Calculated properties

PBEsol gives a neutral Ta vacancy in TaNbN2 (P-6m2) (36-atom cell) a density of states within about 0.4 eV of the Fermi level of 0.237 states/eV per atom.

PBE+D3(BJ) predicts that a tantalum dopant on a niobium site (Ta_Nb) in NbLuSe4 (P-6m2) (-1% (0001) epitaxial strain, dopant fraction 1/4) has a lattice constant a of 3.492 Å, a lattice constant c of 13.06 Å, a mean distance from the doped site to its 6 nearest neighbours of 2.602 Å and a change in volume per atom of 0.122 %.

PBEsol gives a zirconium dopant on a hafnium site (Zr_Hf) (4-fold site) in Hf3Ge2 (P4/mbm) (doped with 16.7% zirconium) a density of states within about 0.4 eV of the Fermi level of 0.633 states/eV per atom.

PBEsol predicts that the (100) surface of SnAg3 (Pmmn) (9.6 Å slab) has a work function of 4.52 eV.

RPBE predicts that the (001) surface of Al4SiO8 (C2/m) (7.4 Å slab) has an ionization energy of 6.40 eV.

PET-OMat-S (machine-learned potential) predicts that the (001) surface of MnFe2 (Fmmm) (17.8 Å film) has a surface energy of 2.49 J/m².

HSE06@PBE gives the (010) surface of GaAl2As3 (Imm2) (18.3 Å slab) an electron affinity of 3.93 eV.

PBEsol predicts that the (100) surface of GeSiO4 (Cmmm) (9.2 Å slab) (remark: doubtful: it includes the strain energy of another functional's geometry) has a surface energy of 1.38 J/m².

PBE gives Zn2Cd3S2Se3 (Cm) an electron effective mass of 0.09 electron masses.

MACE-MPA-0 (machine-learned potential) gives a neutral W vacancy in NbWMo2 (Cmm2) (36-atom cell, from the pure elements) a formation energy of 3.74 eV.

PBE gives PbFCl (P63/mmc) a volume of 21.9 Å³ per atom. Experiment gives PbFCl (P4/nmm) a volume of 20.40 Å³/atom (diffraction).

LDA gives a (0001)-oriented film of IrMn3 (thickness ~8 Å, Al replacing the outermost Mn atoms) a work function of 4.82 eV.

rev-vdW-DF2 predicts that ReVMo2S8 (Pmm2) has a lattice constant a of 3.172 Å, a lattice constant b of 11.86 Å and a lattice constant c of 5.483 Å.

PBEsol gives the (110) surface of orthorhombic tridymite (SiO2) (C2221) (4.4 Å film) an electron affinity of 3.05 eV. Experimentally, SiO2 (phase not stated) has an electron affinity of 0.9 eV.

PBE gives a 2D slab of ZrHf3S4Se4 (Pm) (1 layer thick) an electron affinity of 5.18 eV.

vdW-DF-cx gives the (110) surface of Ni2PtFe (Pmmm) (4.1 Å slab) a magnetic moment of 1.18 μB per atom.

MACE-MPA-0 (machine-learned potential) predicts that 4H-Ag (P6_3/mmc) has a volume of 18.0 Å³ per atom. When Ag (P63/mmc) is measured, the volume is 18.04 Å³/atom (diffraction).

MACE-MPA-0+D3(BJ) (machine-learned potential) predicts that In5As3Sb2 (R3m) has a lowest optical phonon at the zone centre (negative if imaginary) of 24.01 cm⁻¹.

LDA predicts that the (100) surface of Co2GeSi (P21) (17.9 Å film) has a work function of 4.81 eV.

LDA gives CsKH6SnO6 (R3) a volume of 10.6 Å³ per atom.

r²SCAN+D4 gives Cd9ZnHg2S12 (Cm) an electron effective mass of 0.14 electron masses.

PBEsol predicts that the (001) surface of Cu3Ni2 (C2/m) (10.6 Å slab) has a surface energy of 2.59 J/m².

PBEsol gives the (001) surface of beta-Na3SbS4 (7.1 Å slab) an ionization energy of 6.38 eV.

HSE06@PBE gives the (010) surface of Al4As3F3 (Cm) (5.9 Å slab) a calculated band gap of 1.92 eV.